[r2SCAN+SOC] Hf3Ti3GeSi2 in P31m, No. 157, Zr-on-Hf substitution, 1 out of 9 (remark: doubtful: it includes the strain energy of another functional's geometry): substitution energy = -0.16 eV
[HSE06] 2H-YCuO2 in P63/mmc, V substituting for Cu, 1 in 8: calculated gap between filled and empty levels = 1.288 eV, net spin moment of the cell = 2 μB, largest spin moment on one atom = 1.911 μB
[r2SCAN] WP in P-6m2, No. 187: volume = 14.5 Å³/atom [measured: WP (Pnma): volume = 14.39 Å³/atom (diffraction)]
[r2SCAN+rVV10] Cr3Si in Pm-3n, Pt substituting for Si, 1 in 8: substitution energy = 1.64 eV
[PET-OMAD-S (machine-learned potential)] Cu2ZnSnSeTe3 in Cm, No. 8: lowest optical phonon at the zone centre (negative if imaginary) = 48.77 cm⁻¹
[PBEsol] ScZrP2 in R-3m, No. 166, (11-20) surface plane, 9.2 Å slab: surface energy = 1.72 J/m2
[r2SCAN] Ti5ZnSb2 in I4/mcm, No. 140, (101) surface plane, 6.9 Å slab: density of states within about 0.2 eV of the Fermi level = 1.079 states/eV per atom
[DD-RSH-CAM] NaCrSe2 in P-3m1: calculated widest gap near the Fermi level = 1.652 eV, calculated gap between filled and empty levels = 1.652 eV, largest spin moment on one atom = 3.212 μB [measured: NaCrSe2 (R-3m): ordered moment = 2.36 μB (for Cr, powder neutron diffraction)]
[SOGGA] Nb4Mo3Cr in P4/mmm, No. 123, (110) surface plane, 6.7 Å slab: magnetic moment = 0.10 μB/atom
[rev-vdW-DF2] Mo2ReS5Te in Cm, No. 8, Bi-on-Te substitution, 1 out of 4: density of states within about 0.4 eV of the Fermi level = 0.281 states/eV per atom
[BEEF-vdW] In3Te4 in R-3m, No. 166, Re-on-In substitution (site 2 of 2), 1 out of 12: density of states within about 0.4 eV of the Fermi level = 0.406 states/eV per atom
[PET-MAD-S 1.6 (machine-learned potential)] cubic BaF2 in Fm-3m, No. 225, (110) surface plane, 8.7 Å slab: surface energy = 0.52 J/m2 [measured: BaF2 (Fm-3m): surface energy = 0.28 J/m² (experimental)]